## BiSiTe3 (P-31m, No. 162)
HSE06 results
calculated least direct gap: 1.26 eV
experiment: BiSiTe3 (R-3): band gap 0.25 eV (infrared absorption edge)